Calculated properties

In (indium) (P6_3/mmc) | PBE+SOC | theoretical bandgap energy: 0.00 eV; vs measured: In (I4/mmm): band gap = 0 eV (a metal, no gap)
rubidium sodium gold sulfide (RbNaAu6S4) (Cm) | HSE06@PBE | theoretical bandgap energy: 1.84 eV
SnGeF8 (C2/m) | PBE0@PBE | theoretical bandgap energy: 6.52 eV
PbCl2-type stannous chloride | r²SCAN+rVV10 | theoretical bandgap energy: 3.34 eV; vs measured: band gap = 3.9 eV (300 K, diffuse reflectance)
RuIrCo2 intermetallic (P4/mmm) | PBE | theoretical bandgap energy: 0.00 eV
tetragonal perovskite barium titanate, +5.4% shear deformation between [110] and [001] | PBE0 (remark: doubtful: the cells may differ in a second way, such as a distortion that only some of them made, so their differences needn't come from the stated change) | theoretical bandgap energy: 4.32 eV; vs measured: BaTiO3 (P4mm): band gap = 3.3 eV (n-type)
CdSiO3 (cadmium metasilicate) (Pmn2_1), in the ZnSiO3 lattice | r2SCAN | theoretical bandgap energy: 2.00 eV; vs measured: unstrained CdSiO3 (P21/c): band gap = 5.1 eV (powder, 10 K, synchrotron UV-VUV luminescence excitation edge)
hafnium cobalt ruthenium boride (Hf3CoRu2B3) (Amm2), under biaxial strain of +2% in the (100) plane | PBE | theoretical bandgap energy: 0.00 eV
Zn2NBr, atomically thin sheet, in-plane εxx = εyy = +1% | HSE06@PBE | theoretical bandgap energy: 1.79 eV
cubic Li3Bi (Fm-3m), +2.4% biaxial strain in the (001) plane | PBE+D3(BJ) | theoretical bandgap energy: 0.26 eV; vs measured: unstrained Li3Bi (Fm-3m): band gap = 0.7 eV (thermal gap)
TaNbCN (Pmm2), -1.2% biaxial strain in the (010) plane | PBE | theoretical bandgap energy: 0.00 eV
strontium titanium tin sulfide (SrTi2SnS6) (P4/mmm), at a pressure of 6 GPa | PBEsol | theoretical bandgap energy: 0.00 eV
cadmium lead oxide (CdPbO2) (P4mm) | PBE0@PBE | theoretical bandgap energy: 2.15 eV
Cu2SSe (P-6m2), at a pressure of 4 GPa | PBEsol | theoretical bandgap energy: 0.00 eV
InSe (indium monoselenide), atomically thin sheet, in-plane εxx = εyy = -0.5% | HSE06 | theoretical bandgap energy: 2.32 eV
In6As (R-3m) | HSE06 | theoretical bandgap energy: 0.00 eV
barium tungsten fluoride (BaWF6) (Fm-3m) | SCAN | theoretical bandgap energy: 0.00 eV
cobalt indium tin sulfide (Co3InSnS2) (R-3m) | HSE06 | theoretical bandgap energy: 0.89 eV
zinc-blende GaSb (F-43m) | HSE06 | theoretical bandgap energy: 0.79 eV; vs measured: band gap = 0.67 eV (298 K)
HfGeSi2O8 (I-4m2) | HSE06 | theoretical bandgap energy: 2.86 eV
Al6As2PSb3 (Cm), +0.75% shear strain between [100] and [010] | RPBE | theoretical bandgap energy: 0.52 eV
cubic SrTiO3 (Pm-3m) | AM05 | theoretical bandgap energy: 1.80 eV; vs measured: band gap = 3.2 eV (cubic perovskite)
MgO (magnesium oxide) (Fm-3m), under biaxial strain of +1% in the (001) plane | HSE06@PBE | theoretical bandgap energy: 6.35 eV; vs measured: unstrained MgO (Fm-3m): band gap = 7.8 eV
ZrSiO4 (Cmmm) | PBE0 | theoretical bandgap energy: 3.80 eV; vs measured: ZrSiO4 (phase not stated): band gap = 6.5 eV